Q: What does r2SCAN+rVV10 give for Mg2In2S5 (P-3m1)?
A: The volume is 22 Å3/atom.

Task: estimate the r2SCAN+U result for tetragonal MnB$_2$O$_4$ (I$\bar{4}$2d, no. 122).
Answer: volume 8 Å3/atom

Task: estimate the r2SCAN+rVV10 result for orthorhombic K$_2$HgTe$_2$ (Ibam, no. 72).
Answer: volume 38 Å3/atom

Task: estimate the r2SCAN meta-GGA result for SrAlF5 (P212121).
Answer: volume 12 Å3/atom
As measured, SrAlF5 (P21/c) has a volume of 12.76 Å³/atom (295 K, diffraction).

Task: estimate the r2SCAN meta-GGA result for orthorhombic PdF$_4$ (palladium tetrafluoride) (Pna2$_1$, no. 33).
Answer: volume 12 Å3/atom
In experiments on PdF4 (Fdd2), the volume is 12.57 Å³/atom (diffraction).

Q: What does r2SCAN meta-GGA give for KBaNb2O6 (P4/mmm)?
A: The volume is 13 Å3/atom.

Task: estimate the r2SCAN meta-GGA result for tetragonal SrMnAs$_2$ (P4/nmm, no. 129).
Answer: volume 23 Å3/atom

Q: What does r2SCAN meta-GGA give for Mg2RuZn (F-43m)?
A: The volume is 16 Å3/atom.